DFT results

According to PBE, anti-CdI2-type Ti2O (P-3m1) ((0001) plane strained biaxially by -3%) has a lowest optical phonon at the zone centre (negative if imaginary) of 164.8 cm⁻¹.
According to PBEsol, HfZrN2 (P4/mmm) (keeping the ZrTiN2 lattice) has a density of states within about 0.2 eV of the Fermi level of 0.273 states/eV per atom, a mean Fermi velocity of 11.19 10⁵ m/s, a shear modulus (Hill average) of 204.0 GPa, a Young's modulus (Hill average) of 520.3 GPa, an elastic constant C11 of 647.8 GPa and an elastic constant C12 of 363.4 GPa.
In experiments on unstrained Sb2Te3 (R-3m), the volume is 31.97 Å³/atom (302 K, diffraction). At the optB88-vdW level, Sb2Te3 (R-3m) ((0001) plane strained biaxially by -1%) shows a volume of 34.1 Å³ per atom.
According to PBE, Si4CGe3 (Amm2) (+1.5% uniaxial strain along [100]) has a calculated band gap of 0.00 eV.